PET-MAD-S 1.6 (machine-learned potential) predicts that ZrNbN2 [R-3m] has a cell volume per atom of 11.5 Å³ per atom.
PBE gives ordered Si0.5Sn0.5 [Fm-3m] (+0.75% biaxial strain in the (001) plane) a cell volume per atom of 22.9 Å³ per atom.
Experiment gives Au3Zn (Cmce) a volume of 16.26 Å³/atom (diffraction). PBE predicts that Au3Zn [Pm-3m] has a cell volume per atom of 17.1 Å³ per atom.
PET-MAD-S 1.6 (machine-learned potential) predicts that Sn4Si3C [P3m1] has a cell volume per atom of 24.7 Å³ per atom.
PBE gives NaBaHfBiO6 [P4/nmm] a cell volume per atom of 14.7 Å³ per atom.
GFN1-xTB (tight binding) predicts that GeSi2N4 [Pm] (-1.5% biaxial strain in the (100) plane) has a cell volume per atom of 11.6 Å³ per atom.
LDA predicts that RhO2 [P4_2/mnm] (+2.25% uniaxial strain along [110]) has a cell volume per atom of 10.2 Å³ per atom.
In experiments on unstrained SiC (P3m1), the volume is 10.35 Å³/atom (diffraction). PBEsol predicts that 14H-SiC [P3m1] (-2.4% biaxial strain in the (0001) plane) has a cell volume per atom of 10.0 Å³ per atom.
MACE-MPA-0+D3(BJ) (machine-learned potential) predicts that CaMgPCl [R3m] has a cell volume per atom of 22.5 Å³ per atom.
PBE predicts that TiWAl2Co2 [Imm2] has a cell volume per atom of 13.3 Å³ per atom.
PET-OMat-S (machine-learned potential) predicts that ordered Pb3SnSe1.5Te2.5 [Amm2] (+1% biaxial strain in the (001) plane) has a cell volume per atom of 33.3 Å³ per atom.
PBE predicts that MgZn6Se7 [R3m] (+0.8% biaxial strain in the (0001) plane) has a cell volume per atom of 24.3 Å³ per atom.